Simulation summary

PET-OMat-S (machine-learned potential) run on Cd3HgS2Se2 [R3m, #160], sheared by +3.38% between the [0001] and [11-20] axes (remark: without LO-TO splitting) finished: highest zone-center phonon = 262 cm⁻¹
r2SCAN run on LuCu4In [F-43m, #216], +3.6% isotropic strain within the (001) plane (remark: without LO-TO splitting) finished: highest zone-center phonon = 258 cm⁻¹
HSE06 run on Pd5Cd [P4/mmm, #123] finished: density of states within about 0.2 eV of the Fermi level = 0.811 states/eV per atom, elastic constant C11 = 166.1 GPa, elastic constant C12 = 122.5 GPa, elastic constant C13 = 155.6 GPa, elastic constant C33 = 160.1 GPa, elastic constant C44 = 55.92 GPa
PET-OMat-S (machine-learned potential) run on NbMnRuIr [F-43m, #216] finished: bulk modulus = 237 GPa
r2SCAN run on WV2Si6 [C222, #21] finished: elastic Debye temperature = 714.3 K
QSGW run on CsRbSn2O3 [R-3m, #166], external pressure of 6 GPa finished: theoretical band gap = 2.01 eV
PET-MAD-S 1.6 (machine-learned potential) run on Ti2Au2CuZnAl2 [P-4m2, #115] finished: formation energy = -0.34 eV per atom
r²SCAN+SOC run on KTaAs2 [I-42d], +1.6% biaxial strain in the (001) plane finished: energy relative to the unstrained cell = 1.782 meV/atom, mean in-plane stress, positive in tension = 0.535 GPa
PBEsol run on Fe5S4 [I4/m, #87] finished: elastic constant C13 = 109.1 GPa, elastic constant C33 = 284.7 GPa, elastic constant C44 = 88.48 GPa, highest zone-centre vibration of the computed cell = 464.2 cm⁻¹, largest spin moment on one atom = 0.931 μB, Poisson's ratio (Hill average) = 0.295
WC run on SrPbSe2 [R-3m, #166] (remark: doubtful: it includes the strain energy of another functional's geometry) finished: formation energy = -1.29 eV per atom
PBEsol run on Sn6SiO8 [F-43m, #216], sheared by +1.12% between the [110] and [001] axes (remark: without LO-TO splitting) finished: highest zone-center phonon = 825 cm⁻¹
HSE06 run on RhCu [Amm2, #38] finished: formation energy = 0.09 eV per atom
HISS+SOC run on Ba2Ca2Ag4AsP3 [Cm, #8] finished: theoretical band gap = 0.74 eV
AK13 run on BeMgSn2As4 [I-4, #82] finished: theoretical smallest direct gap = 1.334 eV
r2SCAN run on FeCoPt2Ni4 [C222, #21] finished: mean distance from Fe to its 12 nearest neighbours = 2.583 Å
PBEsol run on MgY2ScN [P4/mmm, #123] (remark: without LO-TO splitting) finished: highest zone-center phonon = 419 cm⁻¹
optB88-vdW run on La3Zn2Ga [P4/mmm] finished: density of states within about 0.2 eV of the Fermi level = 1.114 states/eV per atom
PBEsol run on MgCd2S3 [Immm, #71] finished: volume = 19.0 Å³ per atom
HSE06 run on NbTa2 [Fd-3m] finished: density of states within about 0.2 eV of the Fermi level = 1.135 states/eV per atom, shear modulus (Hill average) = 39.32 GPa, Young's modulus (Hill average) = 110.6 GPa, elastic constant C11 = 263.6 GPa, elastic constant C12 = 164.8 GPa, elastic constant C44 = 33.72 GPa
r2SCAN run on Mo2IrSi3 [P4/mmm, #123], +1% isotropic strain within the (110) plane finished: lowest optical phonon at the zone centre (negative if imaginary) = 44.19 cm⁻¹
PBEsol run on V2GaC [R-3m, #166] finished: elastic Debye temperature = 565.2 K
r2SCAN run on Ni2AuAl [P4/mmm], on the lattice of Ni2AuGa (remark: doubtful: the average over energy may be far from the value at the Fermi level itself, and can even change the other way) finished: density of states within about 0.2 eV of the Fermi level = 0.370 states/eV per atom
HSE06 run on CaLa3 [P-6m2, #187] (remark: doubtful) finished: mean Fermi velocity = 2.223 10⁵ m/s
r²SCAN0 run on cubic CdTe finished: theoretical band gap = 2.37 eV; vs observed: band gap = 1.5 eV (sphalerite, at Γ)
r²SCAN+D3(BJ)-ATM run on Li2Lu2STe3 [C2, #5] finished: electron effective mass = 0.77 electron masses
PET-OMat-S (machine-learned potential) run on Rb2Ca2PAs [P4mm, #99] finished: elastic constant C44 = 6.72 GPa, Poisson's ratio (Hill average) = 0.280, longitudinal speed of sound in a polycrystal = 3.561 km/s, transverse speed of sound in a polycrystal = 1.969 km/s, elastic Debye temperature = 200.3 K
SCAN+rVV10 run on Ba2RuRhGe2 [P-4m2, #115], +0.5% strain applied along the [100] axis finished: density of states within about 0.2 eV of the Fermi level = 0.551 states/eV per atom, energy relative to the unstrained cell = 0.107 meV/atom, uniaxial stress, positive in tension = 0.569 GPa
DD-r²SCANH run on ordered In0.5Al0.5P [P-4m2, #115], external pressure of 0.5 GPa finished: theoretical band gap = 2.33 eV; vs observed: In0.5Al0.5P (zincblende random alloy, F-43m): smallest direct gap = 2.6 eV (film, low-temperature optical absorption)
PBEsol run on Sc2HfCdC [P4/mmm, #123] finished: density = 7.234 g/cm³, mean distance to the nearest neighbour = 2.427 Å, lattice constant a = 4.482 Å, lattice constant c = 4.489 Å, mean distance from the Cd site to its 12 nearest neighbours = 3.171 Å
PBEsol run on AlB5N6 [P3m1] finished: volume = 6.6 Å³ per atom
PBEsol run on W2SiP [P4mm] finished: formation energy = -0.38 eV per atom
LDA run on alpha-NaFeO2-type SrHfN2, -1% isotropic strain within the (0001) plane finished: energy relative to the unstrained cell = 3.505 meV/atom, mean in-plane stress, positive in tension = -4.141 GPa